First-principles data

HfTa2Si2 in P4/mbm | r2SCAN-L | density of states within about 0.2 eV of the Fermi level 0.207 states/eV per atom
intermetallic Cu₄PtAl₅ in P4/mmm, tetragonal | PET-OMat-S (machine-learned potential) | lowest optical phonon at the zone centre (negative if imaginary) 60.11 cm⁻¹
calcium manganese oxide (CaMn₂O₃) in Immm, orthorhombic | DFT-PBEsol | net magnetic moment 1.63 μB/atom
MgCd4S4Se in Imm2 | DFT-PBEsol | calculated smallest direct gap 1.123 eV
sodium calcium thallium silicide (NaCaTlSi) in F4̄3m, cubic | PET-OMat-S (machine-learned potential) | shear modulus (Hill average) 9.73 GPa | Young's modulus (Hill average) 26.62 GPa | elastic constant C11 52.17 GPa | elastic constant C12 23.97 GPa | elastic constant C44 7.57 GPa | Poisson's ratio (Hill average) 0.367
Al₃B₃N₄Sb₂ in P3m1, trigonal | rev-vdW-DF2 | volume 12.5 Å³/atom
barium magnesium molybdenum oxide (Ba₂MgMoO₆) in Fm3̄m, cubic | DFT (r2SCAN) | onset of strong absorption (10 per μm) 3.163 eV | reflectance at 589 nm 18.18 % | refractive index at 589 nm 2.486 | extinction coefficient at 589 nm 0.000 | refractive index at 193 nm 1.959 | extinction coefficient at 193 nm 0.061
magnesium mercury sulfide (MgHg₃S₄) in R3m, rhombohedral, under biaxial strain of +4.5% in the (112̄0) plane, other dimensions fixed | GAM | energy relative to the unstrained cell 30.67 meV/atom | mean in-plane stress, positive in tension 3.828 GPa
CdMn₃Se₂Te₂ in R3m, rhombohedral, same cell size and shape as CdZn₃Se₂Te₂ | DFT-PBEsol | net magnetic moment 1.79 μB/atom
intermetallic LaSc₄Ga₅ in P4/mmm, tetragonal | DFT (r2SCAN) | volume 20.2 Å³/atom
L10 MnAl | DFT (r2SCAN) | bulk modulus 116 GPa
TiNbSi₂As₂ in P4mm, tetragonal | DFT-PBEsol | lowest optical phonon at the zone centre (negative if imaginary) 124.1 cm⁻¹
LiCoN in Pmn21, +1.5% biaxial strain in the (010) plane | DFT (r2SCAN) | reflectance at 589 nm 54.15 % | refractive index at 589 nm 3.185 | extinction coefficient at 589 nm 3.205 | refractive index at 193 nm 1.705 | extinction coefficient at 193 nm 1.500
ScCo2 in Fd-3m | hybrid DFT (HSE06) (remark: doubtful: the cell isn't fully relaxed) | volume 14.1 Å³/atom; vs experiment: volume 13.63 Å³/atom (diffraction)
wolframite-type MgWO₄ | GW (G₀W₀@r2SCAN) | calculated band gap 5.36 eV; vs experiment: band gap 4.06 eV (wolframite, direct, optical absorption)
VPt₂SSe₅ in P3m1, trigonal | vdW-DF-cx | net magnetic moment 0.15 μB/atom
iron copper bismuth oxide (FeCuBi₂O₆) in R3, rhombohedral | DFT (r2SCAN) (remark: not the ground state; doubtful) | net magnetic moment 0.30 μB/atom
intermetallic Ni₂CuSn₄ in R3̄m, rhombohedral | PET-OMat-S (machine-learned potential) | shear modulus (Hill average) 38.17 GPa | Young's modulus (Hill average) 99.81 GPa | elastic constant C11 130.4 GPa | elastic constant C12 66.35 GPa | elastic constant C13 59.41 GPa | elastic constant C33 145.9 GPa
Sn5Ge2Pb3 in R3m | MACE-MPA-0 (machine-learned potential) | formation energy 0.17 eV/atom
intermetallic TaPtCu₂ in Pmmn, orthorhombic | DFT-PBEsol | formation energy -0.28 eV/atom
RhC₆N₆H₃ in P3̄1m, trigonal | DFT (r2SCAN) (remark: doubtful) | hole mass (harmonic mean over directions) 2.841 m_e
tetragonal Mo₂B, (100) biaxial strain, ε = -1.5% | DFT (r2SCAN) | energy relative to the unstrained cell 9.442 meV/atom | mean in-plane stress, positive in tension -8.423 GPa
Mg₄SnS₂Se₃ in R3̄m, rhombohedral | DFT-PBEsol | volume 20.4 Å³/atom
lead zinc selenide (PbZnSe₂) in P4/mmm, tetragonal, same cell size and shape as PbCdSe₂ | M06-SX | calculated band gap 0.00 eV
Zr₃Si₅C₈ in P3m1, trigonal | DFT (r2SCAN) | calculated smallest direct gap 0.272 eV
Ti₁₀ON in P1̄, triclinic, +2% uniaxial deformation along [001] | DFT (LDA) | density of states within about 0.4 eV of the Fermi level 0.961 states/eV per atom
intermetallic FeRuPtAu₅ in Pmm2, orthorhombic | DFT-PBEsol | density of states within about 0.2 eV of the Fermi level 0.711 states/eV per atom | spin polarisation near the Fermi level 0.30 % | shear modulus (Hill average) 41.90 GPa | Young's modulus (Hill average) 117.3 GPa | largest spin moment on one atom 3.050 μB | Poisson's ratio (Hill average) 0.400
Ag2ZnCl4 in Ama2 | vdW-DF2 (remark: doubtful: it includes the strain energy of another functional's geometry) | formation energy -0.93 eV/atom
SiSn in I4̄, tetragonal, (001) biaxial strain, ε = +1.6% | DFT (r2SCAN) | volume 27.4 Å³/atom
Pd₄Co₄Si₃Ge in I4mm, tetragonal | DFT (r2SCAN) | bulk modulus 197 GPa
copper zinc silicide (Cu₂ZnSi₂) in C2/m, monoclinic, (001) biaxial strain, ε = +2% | hybrid DFT (HSE06) (remark: doubtful) | energy relative to the unstrained cell 6.331 meV/atom
As₂S₃ in R3̄c, rhombohedral | AM05 (remark: doubtful: the gap is so narrow that the bands may be crossed or inverted) | calculated smallest direct gap 0.387 eV; vs experiment: As2S3 (phase not stated): smallest direct gap 2.9 eV (single crystal, 10 K, strong direct-transition edge, optical absorption)